compound; space group; system; theory; remark; ionisation energy [eV]; lab value
Mn1 Si2 V1; P21, monoclinic; (100) facet, 4.6 Å thick film; PBEsol; -; 4.6; -
anatase HfO2; -; (001) facet, 5.3 Å thick film; PBE; -; 5.8; -
Cd3ZnS2Se2; Cm; (010) surface, 8.3 Å film; LDA; -; 6.1; -
Cu2GaBS4; I-4; (100) surface, 5.1 Å film; PBE+D3(BJ); -; 5.6; -
GaSbSe2Te; R3m; sheet, 1 layer; PBE+D3(BJ); doubtful; 5.3; -
MgCd2S3; Imm2; (010) surface, 18.4 Å film; SCAN; -; 6.6; -
HgSO4; -; Au substituting for Hg in a sheet, 1 in 4; revPBE+D3(BJ); -; 6.9; -
Br1 In1; Cmcm, orthorhombic; 2D sheet, 2-layer stack; LDA; -; 4.7; -
Cd4 Te5 Zn1; Imm2, orthorhombic; (100) facet, 9.2 Å thick film; LDA; -; 5.4; -
Be1 Cd4 Se2 Te3; Cm, monoclinic; (010) facet, 4.3 Å thick film; PBEsol; -; 5.6; -
Ge1 N2 O1 Si1; P21, monoclinic; (100) facet, 9.6 Å thick film; PW91; -; 6.8; -
As1 F6 Na1; -; (001)-cut slab, film thickness ~8 Å, plane indexed on the ordered lattice, H replacing the outermost F atoms; PBEsol; -; 8.1; -
R8 Si; R-3, rhombohedral; (11-20) facet, slab thickness 7.0 Å, H-passivated; LDA; -; 4.9; -
Ge3 S1 Se1 Te1; Cm, monoclinic; (010) facet, 6.0 Å thick film; PW91; -; 5.1; -
cubic ZnTe; -; (110) facet, 6.4 Å thick film; PBE; -; 5.3; ionisation energy = 5.76 eV ((110) face)
Bi1 Sb3 Te6; -; 2D sheet; HSE06@PBE; -; 5.1; -
Pd1 S1 Se1; P21/c, monoclinic; (010) facet, 5.7 Å thick film; HSE06; -; 5.8; -
Pb4SnSe5; I4/mmm; (100) surface, 4.4 Å film; PBE; -; 4.7; -
Mg1 O4 Zn3; Cm, monoclinic; (010) facet, 8.1 Å thick film; PBEsol; -; 5.9; -
fluorite-type SrF2; -; (111) facet, 6.6 Å thick film; HSE06@PBE; -; 9.5; SrF2 (Fm-3m): ionisation energy = 10.96 eV (printed as work function, counted from valence band top)
Sb2 Se3; Pnma, orthorhombic; 2D sheet, 3-layer stack; HSE06@PBE; -; 5.3; Sb2 Se3 (orthorhombic, Pbnm setting, Pnma): ionisation energy = 5.13 eV ((100) face, XPS valence band edge and secondary electron cut-off)
Cl1 O1 V1; Pmmn, orthorhombic; 2D sheet, 1 monolayer; r2SCAN; -; 5.6; -
polar orthorhombic ZrO2; -; (100) facet, 5.3 Å thick film; PBE0@PBE; -; 8.9; -
GaAs; -; (110) film, about 8 Å thick, with Sb for the outermost As; HSE06@PBE; -; 4.7; -